First-principles data

monoclinic Ba₃SrMg₂S₆ (space group Cm, No. 8) / r²SCAN / static k value: 12.8
La3YO (space group Pm-3m) / WC / formation energy: -1.18 eV atom⁻¹
antifluorite K₂Te, [001] axis strained uniaxially by +4.5% / r²SCAN / energy difference ΔE with respect to the unstrained lattice: 5.325 meV per atom / uniaxial stress (tension positive): 0.865 GPa
MgNi3S4 (space group P-43m), +4.5% shear strain between [001] and [110] / PET-OMat-S (machine-learned potential) / energy difference ΔE with respect to the unstrained lattice: 1.406 meV per atom / σ_shear: 0.610 GPa
W3MoSi2C6 (space group P3m1) / GGA-PBEsol / DOS near EF (about ±0.4 eV): 0.482 states/eV per atom
monoclinic VWCN (space group Pm, No. 6), lattice parameters set to TaWCN values / GGA-PBEsol (remark: doubtful) / electron-phonon mass enhancement parameter λ: 0.076 / electron MFP at 300 K: 23.23 nm
GeO2 (space group P21/c) / PET-OMat-S+D3(BJ) (machine-learned potential) (remark: without LO-TO splitting) / top zone-centre optical mode: 889 cm-1; vs experiment: GeO2 (rutile-type, P42/mnm): highest zone-centre phonon 873 cm⁻¹ (300 K, micro-Raman spectroscopy)
β-Al₂TiO₅, (100) plane strained biaxially by -0.75% / GGA-PBEsol / static k value: 13.5